First-principles data

- Nb2WVO8 (C2/m): DFT-PBE (remark: not the ground state) shortest distance from O to its first shell of neighbours 1.967 Å, longest distance from O to its first shell of neighbours 2.072 Å
- rutile-type ruthenium dioxide: DFT-PBE volume 11 Å³/atom; vs measured: volume 10.45 Å³/atom (diffraction)
- KAg<sub>7</sub>Mn<sub>2</sub>O<sub>6</sub> (C2/m, #12): PBE+U volume 16 Å³/atom
- HMnO<sub>2</sub> (Pmn2<sub>1</sub>, #31): r2SCAN+rVV10 (remark: not the ground state) largest spin moment on one atom 3.312 μB
- tellurium (C2/m, #12): DFT-PBEsol volume 31 Å³/atom; vs measured: Te (P3121): volume 34.00 Å³/atom (diffraction)
- ordered Ge<sub>0.5</sub>Si<sub>0.5</sub>O<sub>2</sub> (P2<sub>1</sub>/c, #14), +1% uniaxial strain along [100]: DFT-PBE longest distance from O to its first shell of neighbours 1.919 Å, mean transverse strain -0.253 %
- CuInPI (I2<sub>1</sub>2<sub>1</sub>2<sub>1</sub>, #24), +3% shear strain between [010] and [001]: DFT-HSE06 (remark: doubtful: the step to a band edge, which was taken from another method's bands, may not hold here) calculated smallest direct gap 1.089 eV
- TaNbO<sub>5</sub> (Pm, #6), +2.4% biaxial strain in the (001) plane, other dimensions held: DFT-PBEsol energy relative to the unstrained cell 25.93 meV/atom, mean in-plane stress, positive in tension 11.99 GPa
- ordered Zr<sub>0.75</sub>Hf<sub>0.25</sub>O<sub>2</sub> (Amm2, #38), -1.5% biaxial strain in the (001) plane: DFT-PBEsol volume 11 Å³/atom
- Pt<sub>4</sub>Mn<sub>3</sub>Al (Im-3m, #229): MACE-MPA-0 (machine-learned potential) (remark: not the ground state) elastic constant C11 174.0 GPa, elastic constant C12 212.5 GPa, elastic constant C44 112.0 GPa
- LuCoNiO<sub>4</sub> (R3m, #160): AM05 net magnetic moment 0.5 μB/atom
- MgZn<sub>2</sub>O<sub>3</sub> (P3m1, #156): HSE06@PBE calculated band gap 3.0 eV; vs measured: MgZn2O3 (alloy, P63mc): band gap 3.99 eV (film, optical transmission)
- KRbSn2I6 (P4/mmm): DFT-PBE mean electron effective mass 0.09 m_e
- CaCH<sub>2</sub>S<sub>3</sub>Cl (C2/m, #12): SevenNet-0 (machine-learned potential) (remark: doubtful: it relaxed to a cell whose proportions differ from the given one's by over 8%; without LO-TO splitting) highest zone-center phonon frequency 2550 cm-1
- MoSSe (P-6m2): optB88-vdW mean electron effective mass 0.66 m_e
- hafnium germanate (P-4m2, #115), on the lattice of HfTiO4: SevenNet-l3i5 (machine-learned potential) (remark: without LO-TO splitting) highest zone-center phonon frequency 711 cm-1
- Sc<sub>2</sub>AlB<sub>3</sub>N<sub>6</sub> (P3m1, #156): rev-vdW-DF2 density of states within about 0.4 eV of the Fermi level 0.366 states/eV per atom
- CaC2-type lutetium dicarbide: PET-OMAD-S (machine-learned potential) (remark: without LO-TO splitting) highest zone-center phonon frequency 1569 cm-1
- Ta<sub>2</sub>WRu<sub>9</sub> (P4/mmm, #123), +1% biaxial strain in the (001) plane: SevenNet-0 (machine-learned potential) volume 15 Å³/atom
- SnGeCS (R3m, #160), at 8 GPa: PET-OMAD-S (machine-learned potential) volume 17 Å³/atom
- zinc silicon nitride (R3m, #160), at 10 GPa: DFT (LDA) hole mass (harmonic mean over directions) 0.701 m_e
- orthorhombic triiron boride: DFT-PBEsol volume 9 Å³/atom
- RbNaCuBr<sub>4</sub> (I-4m2, #119): DFT-PBEsol density of states within about 0.2 eV of the Fermi level 0.410 states/eV per atom, spin polarisation near the Fermi level 12.16 %, largest spin moment on one atom 0.157 μB
- TiMoRu2 (P4/mmm): DFT-PBEsol density 10.08 g/cm³, mean distance to the nearest neighbour 2.618 Å, lattice constant a 2.958 Å, lattice constant c 6.513 Å, mean distance from the Mo site to its 14 nearest neighbours 2.866 Å